First-principles data

Calculations on a 2D slab of ordered ZrAsCl0.5Br0.5 with HSE06@PBE (remark: doubtful) yield an electron affinity of 3.58 eV. With PBE+U, we obtain for KCrSn3O8 [Cm] a formation energy of -2.16 eV/atom. With RPBE, we obtain for LiAl2 [Fm-3m] a density of states within about 0.2 eV of the Fermi level of 0.389 states/eV per atom and a mean Fermi velocity of 10.82 10⁵ m/s. Calculations on Cu2CdSnO4 [P4mm] with rVV10 yield a density of states within about 0.2 eV of the Fermi level of 0.304 states/eV per atom and a spin polarisation near the Fermi level of -9.02 %. Calculations on manganese sulfide [P63/mmc] (-2.4% [0001] uniaxial strain) with DFT (PBE) yield a volume of 15.9 Å³/atom. Experiment gives unstrained MnS (F-43m) a volume of 21.95 Å³/atom (diffraction). Calculations on Ba2NF [P-3m1] with DFT (PBE) yield a lattice constant a of 3.917 Å, a lattice constant c of 6.953 Å, a density of 5.531 g/cm³, a mean distance to the nearest neighbour of 2.798 Å, a shortest distance from F to its first shell of neighbours of 2.972 Å and a longest distance from F to its first shell of neighbours of 2.972 Å. Calculations on ordered AlP0.4As0.4Sb0.2 [Imm2] with DFT (PBEsol) (remark: doubtful) yield a hole mass (harmonic mean over directions) of 0.394 m_e. Calculations on MnFeNi6 [P4/mmm] (fixed MnFePd6 cell) with DFT-LDA yield a magnetic moment of 1.29 μB/atom. Calculations on NiCu8Al3 [I-4m2] with DFT (PBE) yield a density of states within about 0.4 eV of the Fermi level of 0.352 states/eV per atom. Calculations on Co3C [Pnma] with DFT-LDA yield a magnetic moment of 0.64 μB/atom. With DFT (PBE), we obtain for MgNb2S6 [P42/mnm] a density of 3.460 g/cm³, a mean distance to the nearest neighbour of 2.417 Å, a lattice constant a of 6.029 Å, a lattice constant c of 10.63 Å and a mean distance from the S site to its 3 nearest neighbours of 2.493 Å. With DFT (PBEsol), we obtain for MgInAlO4 [R3m] (+0.5% [0001] uniaxial strain) a calculated smallest direct gap of 2.770 eV. With r2SCAN meta-GGA, we obtain for ordered Sc0.5Al0.5N [R-3m] (R-3m atomic arrangement with 38% mixed pairs) a volume of 9.8 Å³/atom. Calculations on VFeBi [F-43m] with DFT (PBEsol) yield a lowest optical phonon at the zone centre (negative if imaginary) of 193.9 cm⁻¹. With r2SCAN meta-GGA, we obtain for AgNiAsBr [R3m] (6 GPa) a density of states within about 0.2 eV of the Fermi level of 0.606 states/eV per atom and a mean Fermi velocity of 3.466 10⁵ m/s. Calculations on ordered In0.5GaAl0.5O3 [R3] ((0001)-plane biaxial strain: -3%) with DFT (PBEsol) yield a volume of 9.8 Å³/atom.